First-principles data

[DFT-r2SCAN] Ba4HO in Imma: largest atomic moment = 0.12 μB, magnetisation = 0.16 T, size of the spin polarisation at Fermi level = 85 %
[DFT-r2SCAN] Ti2VN3 in P6_3/mmc, #194 (remark: the magnetic order is undecided): largest atomic moment = 0.51 μB, magnetisation = 0.00 T, size of the spin polarisation at Fermi level = 0.00 %, lead of parallel spins over the best other order = -2 meV per magnetic atom
[DFT-r2SCAN] GdTiNbO6 in P2_1/c, #14: largest atomic moment = 6.87 μB, magnetisation = 0.00 T, lead of parallel spins over the best other order = -1 meV per magnetic atom
[r2SCAN+rVV10] Cs3Pt2 in R-3, #148: largest atomic moment = 0.22 μB, magnetisation = 0.00 T, lead of parallel spins over the best other order = -2 meV per magnetic atom
[DFT-r2SCAN] MnFeCoSb in P2_1/m, #11: largest atomic moment = 3.58 μB, magnetisation = 1.64 T, size of the spin polarisation at Fermi level = 45 %, lead of parallel spins over the best other order = 12 meV per magnetic atom
[DFT-r2SCAN] GdSn23O47F in Amm2 (remark: the magnetic order is undecided): largest atomic moment = 6.79 μB, magnetisation = 0.09 T, lead of parallel spins over the best other order = 0.0 meV per magnetic atom
[r2SCAN+U] Cr2Ti2O7 in P-1: largest atomic moment = 2.41 μB, magnetisation = 0.00 T, lead of parallel spins over the best other order = -14 meV per magnetic atom
[r2SCAN+U+rVV10] Cu4O3(O2) in C2: largest atomic moment = 0.64 μB, magnetisation = 0.00 T, lead of parallel spins over the best other order = -45 meV per magnetic atom
[DFT-HSE06] PbCuO2 in Imma, #74: largest atomic moment = 0.70 μB, magnetisation = 0.00 T, lead of parallel spins over the best other order = -42 meV per magnetic atom
[DFT-r2SCAN] Gd8Ti4O19 in P-1, #2 (remark: the magnetic order is undecided): largest atomic moment = 6.88 μB, magnetisation = 0.00 T, lead of parallel spins over the best other order = -3 meV per magnetic atom
[DFT-r2SCAN] Ce4CuO9 in Fmmm, #69: largest atomic moment = 0.56 μB, magnetisation = 0.00 T, lead of parallel spins over the best other order = -11 meV per magnetic atom
[DFT-r2SCAN] Sc3TiC2 in P-4m2, #115: largest atomic moment = 0.23 μB, magnetisation = 0.00 T, size of the spin polarisation at Fermi level = 0.00 %, lead of parallel spins over the best other order = -9 meV per magnetic atom
[DFT-r2SCAN] Sr3AcAl8 in Pmma, #51 (remark: the magnetic order is undecided): largest atomic moment = 0.14 μB, magnetisation = 0.03 T, size of the spin polarisation at Fermi level = 14 %
[DFT-r2SCAN] Bi2Re3O12 in P-3m1, #164 (remark: the magnetic order is undecided): largest atomic moment = 0.43 μB, magnetisation = 0.12 T, size of the spin polarisation at Fermi level = 100 %, lead of parallel spins over the best other order = 3 meV per magnetic atom
[r2SCAN+rVV10] NiPt2AgAu in Cmmm, #65: largest atomic moment = 1.10 μB, magnetisation = 0.00 T, size of the spin polarisation at Fermi level = 0.00 %, lead of parallel spins over the best other order = -7 meV per magnetic atom
[DFT-r2SCAN] CeUSb2 in P4/mmm, #123 (remark: the magnetic order is undecided): largest atomic moment = 2.68 μB, magnetisation = 0.35 T, size of the spin polarisation at Fermi level = 93 %
[r2SCAN+U] BaMn6O12 in C2/m, #12: largest atomic moment = 3.28 μB, magnetisation = 0.00 T, lead of parallel spins over the best other order = -7 meV per magnetic atom
[DFT-r2SCAN] Ba3MnO5 in I4/mcm, #140: largest atomic moment = 2.22 μB, magnetisation = 0.00 T, lead of parallel spins over the best other order = -5 meV per magnetic atom
[r2SCAN+U] Ba4Fe3Ti(SO4)8 in P-1, #2 (remark: the magnetic order is undecided): largest atomic moment = 3.50 μB, magnetisation = 0.18 T, lead of parallel spins over the best other order = -1 meV per magnetic atom
[DFT-r2SCAN] Mn2RuSn in I-4m2, #119: largest atomic moment = 3.80 μB, magnetisation = 0.00 T, size of the spin polarisation at Fermi level = 76 %, lead of parallel spins over the best other order = -162 meV per magnetic atom
[DFT-r2SCAN] Nb2MnFeRuSi in P2_1/m, #11: largest atomic moment = 2.64 μB, magnetisation = 0.00 T, size of the spin polarisation at Fermi level = 0.00 %, lead of parallel spins over the best other order = -14 meV per magnetic atom
[DFT-r2SCAN] MnBe2P2 in Pnnm, #58: largest atomic moment = 3.82 μB, magnetisation = 0.00 T, lead of parallel spins over the best other order = -253 meV per magnetic atom
[DFT-r2SCAN] La4MgSi4 in Pnma, #62: largest atomic moment = 0.14 μB, magnetisation = 0.08 T, size of the spin polarisation at Fermi level = 1 %, lead of parallel spins over the best other order = 12 meV per magnetic atom
[DFT-r2SCAN] Ni7Cu5 in P6_3, #173 (remark: the magnetic order is undecided): largest atomic moment = 0.75 μB, magnetisation = 0.00 T, size of the spin polarisation at Fermi level = 0.00 %, lead of parallel spins over the best other order = -1 meV per magnetic atom
[DFT-HSE06] AuGe7V16O48 in P1, #1 (remark: the magnetic order is undecided): largest atomic moment = 0.77 μB, magnetisation = 0.02 T, lead of parallel spins over the best other order = -1 meV per magnetic atom
[DFT-r2SCAN] Ni7Zn4Te2 in P4mm, #99 (remark: the magnetic order is undecided): largest atomic moment = 0.18 μB, magnetisation = 0.02 T, size of the spin polarisation at Fermi level = 10 %, lead of parallel spins over the best other order = -1 meV per magnetic atom
[DFT-r2SCAN] GdHfO2N in Pnma, #62: largest atomic moment = 6.85 μB, magnetisation = 0.00 T, lead of parallel spins over the best other order = -2 meV per magnetic atom
[DFT-r2SCAN] V13S27 in P-1, #2: largest atomic moment = 1.88 μB, magnetisation = 0.29 T, size of the spin polarisation at Fermi level = 100 %, lead of parallel spins over the best other order = 14 meV per magnetic atom
[DFT-r2SCAN] TiTa2S6 in P63/mcm (remark: the magnetic order is undecided): largest atomic moment = 0.47 μB, magnetisation = 0.00 T, size of the spin polarisation at Fermi level = 0.00 %, lead of parallel spins over the best other order = -1 meV per magnetic atom
[DFT-HSE06] cubic perovskite SrMnO3: largest atomic moment = 2.53 μB, magnetisation = 0.00 T, lead of parallel spins over the best other order = -91 meV per magnetic atom [lab value: ordered moment 2.6 μB (for Mn, 77 K, neutron diffraction)]
[DFT-r2SCAN] ZnRhO3 in C2/m: largest atomic moment = 0.46 μB, magnetisation = 0.21 T, size of the spin polarisation at Fermi level = 93 %
[DFT-r2SCAN] Fe5Al8 in I4/m: largest atomic moment = 2.55 μB, magnetisation = 0.00 T, size of the spin polarisation at Fermi level = 0.00 %, lead of parallel spins over the best other order = -20 meV per magnetic atom